formula & space group & method & formation enthalpy [eV atom⁻¹] & experiment \\
\hline
hexagonal GaTe & - & r²SCAN+rVV10 & -0.41 & GaTe (C2/m): formation enthalpy -78 kJ/mol (298 K, calorimetry) \\
rhombohedral Co3Ge2S2 & R-3m & DFT-r2SCAN & -0.17 & - \\
tetragonal O4ThTi & I41/a & DFT-r2SCAN & -3.74 & - \\
trigonal Al2F9In & P321 & DFT-r2SCAN & -3.49 & - \\
rhombohedral ordered MgTe0.2Se0.6S0.2 & R3m & HSE06+D3 & -1.41 & - \\
tetragonal CaDyOs2Si2 & P4/nmm & DFT-r2SCAN & -0.63 & - \\
rhombohedral KScTe2 & R-3m & DFT-r2SCAN & -1.49 & - \\
monoclinic SV & P2/m & DFT-r2SCAN & -0.71 & SV (B8, P63/mmc): formation enthalpy -188 kJ/mol (298 K) \\
tetragonal BeP2Sn & I-42d & r²SCAN+rVV10 & -0.30 & - \\
monoclinic Ga4O5 & C2/c & DFT-HSE06 & -1.79 & - \\
tetragonal ClLiMg4S4 & I4/mmm & r²SCAN+rVV10 & -1.77 & - \\
rhombohedral CsScSe2 & R-3m & DFT-HSE06 & -1.76 & - \\
monoclinic S2Si & P21/c & r²SCAN+D4 & -0.75 & S2Si (Ibam): formation enthalpy -250 kJ/mol, or -0.88 eV/atom (298 K, thermochemical tables) \\
Dy2Pt2O7 & Imma & DFT-r2SCAN & -2.20 & - \\
hexagonal GaTe3Y4 & P63/mmc & DFT-r2SCAN & -1.33 & - \\
orthorhombic BaO4 & Immm & r²SCAN+rVV10 & -1.24 & - \\